Computed values

- cubic NbAs (Fm-3m, #225): AM05 density of states N(E) averaged over approximately E_F ± 0.2 eV 0.860 states/eV per atom, mean Fermi speed 5.483 10⁵ m/s
- tetragonal W₂CoAl₅ (P4/mmm, #123), +1.5% uniaxial strain along [100]: GGA-PBEsol density of states N(E) averaged over approximately E_F ± 0.2 eV 0.436 states/eV per atom, spin polarisation in the vicinity of the Fermi level -53.77 %, maximum site-projected spin moment 1.263 μ_B, E(ε) − E(0) 1.437 meV per atom, uniaxial stress (+ tensile, − compressive) 2.192 GPa
- cubic Ni₃MgO₄ (Pm-3n, #223): r²SCAN density of states N(E) averaged over approximately E_F ± 0.4 eV 0.238 states/eV per atom
- monoclinic WNb₂VO₈ (Pm, #6): HSE maximum site-projected spin moment 1.470 μ_B
- half-Heusler VNiAs: GGA-PBEsol mean atomic volume 14.2 A^3/atom
- monoclinic AgZn₂GaO₄ (P2/m, #10), at 6 GPa: HSE06@PBE computed VBM–CBM gap 2.13 eV
- monoclinic Sn₃SiO₈ (P2, #3), +3% uniaxial strain along [100]: PET-OMat-S (machine-learned potential) mean atomic volume 11.3 A^3/atom
- ilmenite NaSbO3 (R-3), -0.5% biaxial strain in the (0001) plane: LDA mean atomic volume 12.7 A^3/atom; vs experiment: unstrained NaSbO3 (R-3): volume 12.92 Å³/atom (diffraction)
- β-Li₃AsO₄, +2.4% uniaxial strain along [001]: GGA-PBEsol unit-cell parameter a 6.249 Å, unit-cell parameter b 5.373 Å, unit-cell edge length c 5.089 Å, mass density 3.105 g/cc, average distance from each atom to its closest neighbor 1.813 Å, shortest bond length from As to its first coordination sphere 1.724 Å; vs experiment: Li3AsO4 (Pmn21): a = 6.276 Å (powder X-ray diffraction, on the paper's own axes); unstrained Li3AsO4 (orthorhombic, Pmn21): density 3.07 g/cm³ (288 K)
- trigonal Mg₂ZnO₃ (P-3m1, #164), +1.6% uniaxial strain along [0001], other dimensions held: rigid-ion Morse (force field) E(ε) − E(0) 2.381 meV per atom, uniaxial stress (+ tensile, − compressive) 5.054 GPa
- tetragonal Zr₄CP₄ (I4/mmm, #139): PET-OMAD-S (machine-learned potential) (remark: without LO-TO splitting) highest-frequency Γ mode without LO–TO splitting 402 cm⁻¹
- hcp Mg (P63/mmc), -3.6% biaxial strain in the (11-20) plane: GGA-PBE density of states N(E) averaged over approximately E_F ± 0.2 eV 0.386 states/eV per atom, mean in-plane stress σ_∥ (positive = tensile) -2.216 GPa
- hexagonal BN, -2% uniaxial strain along [1-100]: vdW-DF-C09 mean atomic volume 8.4 A^3/atom; vs experiment: unstrained BN (P63/mmc): volume 9.04 Å³/atom (diffraction)
- rock-salt YN (Fm-3m): PET-MAD-S 1.6 (machine-learned potential) VRH shear modulus G 120.5 GPa, E_VRH 284.8 GPa, elastic stiffness constant C11 309.0 GPa, elastic stiffness constant C12 68.81 GPa, elastic stiffness constant C44 120.8 GPa, Voigt-Reuss-Hill Poisson ratio ν_VRH 0.181
- Sb2S3, sheet, -2% biaxial strain in its plane: HSE ionization energy 6.54 eV
- Ag2Bi2S3Te3 (Cm): HSE03 computed direct gap E_g,dir 0.575 eV